With DFT (PBEsol), we obtain for CaYAuGe (F-43m) an atomic volume of 22 Å^3/atom. With r2SCAN meta-GGA, we obtain for Ir substituting for Co in Sc3CoAl5 (Amm2) (1 in 4) a substitution energy E_sub of -1.7 eV. Calculations on TiLiSi2O6 pyroxene with MACE-MPA-0+D3(BJ) (machine-learned potential) yield a heat of formation of -2.9 eV/atom. Calculations on tetragonal AlGa4Rh (I4/mcm, #140) with MACE-MPA-0 (machine-learned potential) yield a B0 of 87 GPa. With HSE06 hybrid DFT, we obtain for Li2TlMnBr6 (P-1) a calculated electronic band gap of 0.7 eV. With DFT-LDA, we obtain for Ba2CaMgN8 (C2) (remark: doubtful: it includes the strain energy of another functional's geometry) a heat of formation of -0.9 eV/atom. Calculations on the (11-20) surface of InAl2B2As5 (R3m) (3.8 Å film) with r2SCAN meta-GGA yield a ⟨dNN⟩ of 2.177 Å, an extent of the slab's atomic coordinates along the surface normal of 3.052 Å and a minimum atomic pair distance r_min of 1.968 Å. Calculations on the (10-10) hexagonal Ga3FeMg2 surface (P63/mmc, #194) (9.0 Å film) with r2SCAN meta-GGA yield an electronic DOS in a window of about ±0.2 eV centered on the Fermi energy of 0.406 states/eV per atom, a degree of spin polarisation around EF of -18.65 % and a maximum spin magnetic moment on a single atom of 2.670 Bohr magnetons. With r2SCAN meta-GGA, we obtain for the (010) monoclinic AuSrSbTe3 surface (P21/m, #11) (6.6 Å film) a surface energy γ of 0.4 J/m2. Calculations on a Ga(Cd) center in monoclinic Cs2CdI4 (cesium tetraiodocadmate) (P21/m, #11) (1 in 4) with HSE06 hybrid DFT yield a substitution energy E_sub of 1.3 eV. With optB88-vdW, we obtain for the (10-10) surface of MgScGa (P63/mmc) (8.2 Å film) a calculated electronic band gap of 0.0 eV. With DFT (PBEsol), we obtain for a (100)-cut slab of CoRh2W (about 8 Å thick ({0001} on the underlying hexagonal axes)) a unit cell dimension a of 5.332 Å, a b-axis lattice constant of 9.232 Å, a ⟨dNN⟩ of 2.509 Å and a separation of the outermost nuclei along the surface normal of 6.453 Å. With BLYP+SOC, we obtain for AlB2-type CrB2 (P6/mmm) an electronic DOS in a window of about ±0.2 eV centered on the Fermi energy of 0.865 states/eV per atom, a maximum spin magnetic moment on a single atom of 0.818 Bohr magnetons and a magnitude of the largest atomic orbital magnetic moment of 0.015 Bohr magnetons. As measured, it has an ordered moment of 0.5 μB (hexagonal C32 (AlB2-type), single crystal, for Cr, neutron scattering). With HSE06 hybrid DFT, we obtain for an Al(In) center in tetragonal InIr2Zr (I4/mmm, #139) (1 in 8) an electronic DOS in a window of about ±0.4 eV centered on the Fermi energy of 0.184 states/eV per atom. With AM05, we obtain for monoclinic PbSnCd2As2Sb2 (C2, #5) an electronic DOS in a window of about ±0.4 eV centered on the Fermi energy of 0.151 states/eV per atom and a mixing energy relative to CdSnAsSb and CdPbAsSb in the I212121 structure of -0.171 meV atom⁻¹. Calculations on tetragonal In2CoSc3 (P4/mmm, #123) with DFT (PBEsol) yield a unit cell dimension a of 3.155 Å, a c of 11.66 Å, a mass density of 6.061 g cm⁻³, a ⟨dNN⟩ of 2.886 Å and a Co–neighbour distance averaged over the 8 closest atoms of 2.687 Å. Calculations on Li4MgZnCd2As4 (I-42m) with HSEsol yield a calculated electronic band gap of 1.3 eV. With HSE06 hybrid DFT, we obtain for a (100) slab of monoclinic AgBO2 (silver metaborate) (C2/c, #15) (8.7 Å film) a ⟨dNN⟩ of 1.642 Å, an extent of the slab's atomic coordinates along the surface normal of 7.283 Å and a minimum atomic pair distance r_min of 1.462 Å. With r2SCAN meta-GGA, we obtain for monoclinic SnSr3BaS5 (Cm, #8) a median ħω of optical transitions of 5.045 eV. Calculations on the (10-10) hexagonal Al3Co2RhHf3 surface (P-62m, #189) (17.8 Å film) with MGGAC yield a work function Φ of 4.1 eV. Calculations on monoclinic Al2Ag2SSe3 (C2, #5) with DFT (PBEsol) (remark: doubtful) yield an average high-frequency dielectric constant of 7.046 and a n∞ (orientational average) of 2.654. With r2SCAN meta-GGA, we obtain for triclinic In2Ni2Ca (P-1, #2) a B0 of 71 GPa. Calculations on the (101) tetragonal AgAuZr4 surface (P4/mmm, #123) (12.5 Å film) with r2SCAN meta-GGA yield a surface energy γ of 1.9 J/m2. Calculations on trigonal PtTe2 (platinum ditelluride) (P-3m1, #164) with DFT (PBEsol) yield a unit cell dimension a of 4.045 Å and a c of 5.150 Å. Experiment gives it a = 4.01, c = 5.2 Å (CdI2 type (C6)).